zinc blende aluminum nitride, (110) face, thickness t = 6.2 Å; DFT-PBE; electron affinity (EA): 3.27 eV; vs observed: AlN (P63mc): electron affinity = 1.9 eV
anatase-type zirconium dioxide, (110) face, thickness t = 4.2 Å; HSE06@PBE; calculated smallest direct gap: 4.768 eV; vs observed: bulk ZrO2 (monoclinic, P21/c): smallest direct gap = 5.3 eV (electron energy loss spectroscopy)
RuIr3O8 (space group Cmmm); DFT-PBEsol; mean density of states in a window of roughly ±0.4 eV centred on EF: 0.469 states/eV per atom; arithmetic mean of the Voigt and Reuss shear moduli: 103.4 GPa; Young's modulus (Voigt–Reuss–Hill average): 277.9 GPa; Poisson's ratio (Hill): 0.344; polycrystalline longitudinal sound velocity: 6.411 km/s; polycrystalline transverse sound velocity: 3.124 km/s
ordered Hf0.75Zr0.25N (space group Pm-3m); optB88-vdW; mean density of states in a window of roughly ±0.4 eV centred on EF: 0.300 states/eV per atom
L1₁-ordered CuPt, (10-10) face, thickness t = 6.3 Å; DFT-PBE; avg. NN distance rNN: 2.594 Å; film thickness measured between the outermost atomic centers: 5.274 Å; shortest interatomic distance d_min: 2.548 Å
W2MoS3Se3 (space group Cm), sheet, 1 layer; HSE06@PBE; calculated smallest direct gap: 2.309 eV
C6Ti2VZr3 (space group C2/m), (010) face, thickness t = 14.3 Å; DFT-PBE; calculated energy band gap: 0.00 eV
SnSi4C5 (space group R3m); GFN1-xTB (tight binding); arithmetic mean of the Voigt and Reuss shear moduli: 121.9 GPa; Young's modulus (Voigt–Reuss–Hill average): 303.9 GPa; elastic stiffness c11: 396.1 GPa; elastic stiffness c12: 127.8 GPa
KNaSe (space group Pnma), (100) face, thickness t = 8.1 Å; WC (remark: doubtful: it includes the strain energy of another functional's geometry); surface formation energy: 0.43 J/m2
MgZnAl4S8 (space group F-43m); DFT-PBE; E_f: -1.11 eV atom⁻¹
ordered InP0.5As0.5 (space group P3m1), neutral P monovacancy (VP) (site 2 of 2), 32-atom host supercell, chemical potentials taken from the elemental phases; PET-OMat-S (machine-learned potential); defect formation energy: 2.14 eV
TiSi (titanium monosilicide) (space group Cmmm), (010) face, thickness t = 8.2 Å; DFT-PBE (remark: doubtful: it includes the strain energy of another functional's geometry); surface formation energy: 1.15 J/m2
H4HfV (space group R-3m); WC; mean density of states in a window of roughly ±0.4 eV centred on EF: 0.502 states/eV per atom; spin polarisation in the vicinity of the Fermi level: 5.44 %; largest atomic spin magnetic moment: 0.428 μ_B
Sb2Te3 (antimony(III) telluride), neutral Te monovacancy (VTe) (3-fold site) in a sheet, 35 atoms per supercell; DFT-HSE06 (remark: doubtful); calculated largest Eg near the Fermi energy: 0.489 eV
C2SiTa (space group R3m), (11-20) face, thickness t = 8.0 Å; DFT-PBEsol; surface formation energy: 2.08 J/m2
MoO10V2W (space group P-4); SevenNet-l3i5+D3(BJ) (machine-learned potential) (remark: doubtful: it relaxed to a cell whose proportions differ from the given one's by over 8%; without LO-TO splitting); highest-frequency Γ mode without LO–TO splitting: 914 cm⁻¹
CdHgZn2Se2Te2 (space group Pm), Sb substituting for Zn (site 1 of 2), 25% Sb; DFT-PBEsol; average distance from the dopant site to its 4 nearest neighbors: 2.945 Å; relative change in volume per atom: 1.415 %
ordered Ta0.75Nb0.25C (space group I4/mmm), neutral Nb monovacancy (VNb), 32 atoms per supercell; DFT-r2SCAN; mean density of states in a window of roughly ±0.4 eV centred on EF: 0.298 states/eV per atom
ZrPtSe4 (space group P-3m1), Al substituting for Pt, 1 in 4; DFT (LDA) (remark: doubtful: the average over energy may be far from the value at the Fermi level itself, and can even change the other way); mean density of states in a window of roughly ±0.4 eV centred on EF: 0.296 states/eV per atom
AsGa7P6 (space group Cm), Ge-for-Ga substitution (GeGa) (site 2 of 4), 1 in every 14 substituted; DFT-PBE (remark: doubtful); energy of substitution: 1.53 eV
wurtzite HgS (space group P63mc), (10-10) surface, 10.8 Å film; DFT-PBEsol; calculated smallest direct gap: 0.406 eV; vs observed: bulk HgS (hexagonal, P3121): band gap = 2.0 eV (300 K)
Bi3Na4SbSe8 (space group R-3m); MACE-MPA-0 (machine-learned potential); E_f: -0.72 eV atom⁻¹
cristobalite-type boron arsenate, (100) face, thickness t = 4.5 Å; DFT-PBE; valence band maximum below the vacuum level: 6.43 eV
ZnCuCo4S8 (space group F-43m); PET-OMat-S (machine-learned potential); E_f: -0.47 eV atom⁻¹